Calculated properties

With r²SCAN, we obtain for BaO₇P₂Pd [#2] a magnetic moment per atom of 0.00 Bohr magnetons per atom.
Calculations on CuGa2AsSe2 [I-4m2] with HSE06 with spin-orbit coupling where it matters, averaged at 300 K, over all directions yield a direction-averaged hole mass from HSE06 of 0.57 m₀.
With r²SCAN, we obtain for SrLa4Pt4 [Pnma] a magnetic moment per atom of 0.00 Bohr magnetons per atom.
With r²SCAN, we obtain for Cu₈Ga₇NbO₁₆ [#1] a density of 5.83 g/cm3, a ΔE vs. competing phases of 259 meV per atom and a cohesive energy of the solid of 4.57 eV/atom.
With r²SCAN+rVV10, we obtain for the (111) surface of KBaAsO4 [Pnma] a surface energy γ of 0.71 J m⁻².
With the study of doping limits (r²SCAN, against HSE06's band edges), we obtain for HgO₄Zn₃ [#31] an n-type Fermi-level pinning position below the conduction band edge of -1.294 eV and a Fermi-level limit for hole doping, measured upward from the top of the valence band of 0.23 eV.
With r²SCAN, we obtain for Al₈CoY₂ [#123] a magnetic moment per atom of 0.00 Bohr magnetons per atom.
Calculations on a neutral oxygen vacancy (V_O) in Ba₃La₂O₆ [#164] (oxygen-rich environment) with r²SCAN yield an E_form of 6.07 eV.
Calculations on NaP₂S₆Tb [#2] with an optimally tuned hybrid (remark: 4f levels left out) yield a calculated band gap of 4.18 eV.
In experiments on La2O7Ti2 (P21), the band gap is 3.8 eV (monoclinic perovskite). With HSE06, we obtain for layered perovskite La₂O₇Ti₂ [#4] a calculated minimum direct band gap of 4.50 eV.
Calculations on a (103̄)-oriented surface of HgPSbSn₃ [#11] with r²SCAN+rVV10 (remark: perhaps lowered by a distortion) yield a surface energy γ of 0.45 J m⁻².
Calculations on BiSbTe3 [R3m] with mBJ yield a calculated Eg^dir − Eg (mBJ) of 0.00 eV.
Calculations on BaCu₄S₄ [#164] with r²SCAN yield an E_form of -0.60 eV/atom.
Calculations on GeNi₅P [#123] with GGA-PBEsol yield an average volume per atom of 11.2 Å3/atom.
With r²SCAN, we obtain for cubic double perovskite Ba₂MgO₆Os a calculated band gap of 0.00 eV.
Calculations on AlKTe₂ [#140] with r²SCAN yield a magnetic moment per atom of 0.00 Bohr magnetons per atom.
With LDA, we obtain for Nb3N [Pnma] a density of 8.38 g/cm3, a ΔE vs. competing phases of 100 meV per atom and a DOS at the Fermi level of 0.36 per eV per atom.
With r²SCAN+rVV10, we obtain for I₂Lu₂S [#166] a degree of elongation of the equilibrium particle shape of 1, a flatness of the crystal's equilibrium form of 4.354, a percentage area of the main crystallographic form in the equilibrium habit of 64 %, a weighted surface energy γ̄ (Wulff shape) of 0.29 J m⁻², a 5 nm particle formation energy of -1.601 eV/atom and a sphericity of the Wulff shape of 0.66.
With r²SCAN+rVV10, against HSE06's band edges, we obtain for a zinc interstitial defect (Znᵢ) in Ag₂GeSSe₂ [#36] a donor depth below Ec of 0.33 eV and a min(ET − EV, EC − ET) for the deepest defect level of 0.51 eV.
Calculations on GeMgRu [#129] with r²SCAN+rVV10 yield an E_form of -0.36 eV/atom.
Calculations on Mg2CdTeSe2 [P3m1] with r²SCAN+rVV10 yield a G of 15 GPa and a Young's modulus of elasticity of 41 GPa.
With GGA-PBEsol, we obtain for Fe5Si2B [I4/mcm] a bulk modulus K of 214 GPa.
With band alignment (HSE06, as a correction to r²SCAN), we obtain for the (100) surface of orthorhombic LaScO3 [Pnma] a HSE06 electron injection barrier from cubic SiC of 3.33 eV, a HSE06 valence band offset (hole barrier) from cubic SiC of 0.32 eV and a lowest carrier injection barrier from cubic-phase SiC calculated with HSE06 for the lowest-energy facet of 0.32 eV.
Calculations on an iron interstitial defect (Feᵢ) in ε-Bi₂O₃ with the study of a defect (r²SCAN, against HSE06's band edges) yield a formation energy of the defect with the Fermi level at mid-gap, under growth conditions that favour it of 1.06 eV and an interstitial formation energy at mid-gap (elemental reference) of 0.04 eV.
Calculations on a (111̄)-oriented surface of As₃Be₂Ge₂P [#5] with r²SCAN+rVV10 yield an E_vac − E_CBM (semilocal DFT) of 4.35 eV and a semilocal ionisation potential IP = E_vac − EV of 5.24 eV.
With r²SCAN, we obtain for GaO₅ScSr₂ [#46] a density of 4.81 g/cm3, a ΔE vs. competing phases of -30 meV per atom and a cohesive energy of the solid of 5.80 eV/atom.
Calculations on the (114) surface of Pt4Cd3In [I4/mmm] with RPBE yield a N adsorption energy (RPBE) of 1.66 eV.
With r²SCAN+rVV10, we obtain for SrSiTeO6 [P312] a bulk modulus K of 126 GPa.
With BEEF-vdW, on RPBE's structures, we obtain for the (101) surface of Cu2GeS3 [Imm2] (slab: large) an energy of adsorption Ead of hydrogen at the BEEF-vdW level of -0.29 eV.
Experiment gives MgO2 (Pa-3) an optical gap of 4.41 eV (nanostructure, UV-Vis absorption). With HSE06, we obtain for pyrite-type MgO₂ a calculated band gap of 6.35 eV.
With r²SCAN, we obtain for a neutral palladium vacancy (V_Pd) in PdScZn [#63] (palladium-rich environment) an E_form of 2.42 eV.
With r²SCANh, we obtain for Cr₈Cu₇MnO₃₂ [#2] a largest atomic magnetic moment of 4.08 μ_B, a magnetization of 0.21 T and a ferromagnetic stabilization energy relative to the lowest competing magnetic order of -1 meV per magnetic atom.